Computed values

| Formula | Symmetry | Functional | Cell volume per atom [Å³ per atom] | observed |
|---|---|---|---|---|
| TlI | Cmcm | rev-vdW-DF2 | 39.0 | volume = 38.86 Å³/atom (diffraction) |